UB4 (P4/mbm): theory against experiment

### Bulk modulus
| source | value | notes |
|---|---|---|
| expt. | 194.2 GPa | polycrystal, resonant ultrasound |
| r²SCAN | 184 GPa | calculated |

### Band gap
| source | value | notes |
|---|---|---|
| expt. | 0 eV | a metal, no gap |
| r²SCAN+rVV10 | 0.00 eV | calculated |
| r²SCAN | 0.00 eV | calculated |
| GGA-PBE | 0.00 eV | calculated |

### Young's modulus
| source | value | notes |
|---|---|---|
| expt. | 441.3 GPa | 293 K |
| expt. | 440 GPa | ThB4 type |
| expt. | 432.5 GPa | polycrystal, resonant ultrasound |
| r²SCAN | 423 GPa | calculated |